DFT results

1. Pd5Au7 [C2/m, no. 12]: r2SCAN+rVV10 volume 16.1 Å³/atom
2. Sc15TaW16N48 [P1, no. 1]: DFT-r2SCAN volume 11.6 Å³/atom
3. BaPbSi2O6 [Cmcm, no. 63]: r2SCAN+rVV10 volume 15.4 Å³/atom; vs experiment: volume 15.51 Å³/atom (296 K, diffraction)
4. MnAuSn [F-43m, no. 216]: DFT-r2SCAN volume 21.3 Å³/atom
5. Cu24Ta8Se31S [R3m]: r2SCANh volume 22.9 Å³/atom
6. K2GeTe4 [P2_1/c, no. 14]: r2SCAN+rVV10 volume 36.7 Å³/atom; vs experiment: volume 37.42 Å³/atom (diffraction)
7. Cd2Si2AsP3 [P-4, no. 81]: r2SCAN+rVV10 volume 21.7 Å³/atom
8. InGeSe [R-3m, no. 166]: DFT-r2SCAN volume 28.2 Å³/atom
9. CuIn3Se5 [P1, no. 1]: DFT-r2SCAN volume 27.4 Å³/atom
10. Pt7Au [Fm-3m, no. 225]: DFT-r2SCAN volume 15.5 Å³/atom
11. Sr3Co(CN)3 [P6_3/m, no. 176]: r2SCAN+rVV10 volume 17.4 Å³/atom
12. Ba3MoO6 [P2_1/c, no. 14]: DFT-r2SCAN volume 16.9 Å³/atom
13. Cu3AsSe3S [Cm, no. 8]: DFT-r2SCAN volume 20.5 Å³/atom
14. Sc32N31 [Pm-3m, no. 221], NM calculation: DFT-r2SCAN volume 11.6 Å³/atom
15. thorium monophosphide (ThP) [Fm-3m, no. 225]: DFT-PBEsol volume 24.4 Å³/atom; vs experiment: volume 24.62 Å³/atom (diffraction)
16. AgAsS [Pnma, no. 62]: r2SCAN+rVV10 volume 23.0 Å³/atom
17. YGa3S6 [R-3, no. 148]: DFT-r2SCAN volume 20.9 Å³/atom
18. ZnMoO4 [P2/c]: r2SCAN+U volume 10.9 Å³/atom; vs experiment: ZnMoO4 (P-1): volume 14.27 Å³/atom (diffraction)
19. Sr23MgSn4O32 [Cmmm, no. 65], NM calculation: r2SCANh volume 17.0 Å³/atom
20. lanthanum orthoantimonate (LaSbO4) [P2_1/c, no. 14]: r2SCAN+rVV10 volume 13.6 Å³/atom
21. Ac5Pd2O12 [C2/m, no. 12]: DFT-r2SCAN volume 16.7 Å³/atom
22. Nb2W5 [R-3m, no. 166]: DFT-r2SCAN volume 16.4 Å³/atom
23. Sc6TeO12 [R-3, no. 148]: DFT-r2SCAN volume 11.4 Å³/atom
24. Hf4O [P-43m, no. 215], NM calculation: DFT-r2SCAN volume 20.3 Å³/atom
25. ZnBe2S3 [Fdd2, no. 43]: DFT-HSE06 volume 16.0 Å³/atom
26. Ra2Mg16Ga [R3m, no. 160]: DFT-r2SCAN volume 26.7 Å³/atom
27. silicon monoselenide (SiSe) [Cmc2_1, no. 36]: DFT-r2SCAN volume 25.6 Å³/atom
28. W2Mn3Si [P6_3/mmc, no. 194]: DFT-r2SCAN volume 12.7 Å³/atom
29. Ag2Cd2SnSe5 [C2/m, no. 12]: r2SCAN+rVV10 volume 22.2 Å³/atom
30. Ba3Ti3O6(BO3)2 [P-62m, no. 189]: DFT-r2SCAN volume 12.8 Å³/atom; vs experiment: volume 13.03 Å³/atom (diffraction)
31. potassium tetraborate (K2B4O7) [P-1, no. 2]: DFT-r2SCAN volume 11.9 Å³/atom; vs experiment: volume 11.92 Å³/atom (diffraction)
32. zirconium molybdate (ZrMo2O8) [Pmn2_1, no. 31]: DFT-HSE06 volume 18.3 Å³/atom; vs experiment: volume 17.87 Å³/atom (diffraction)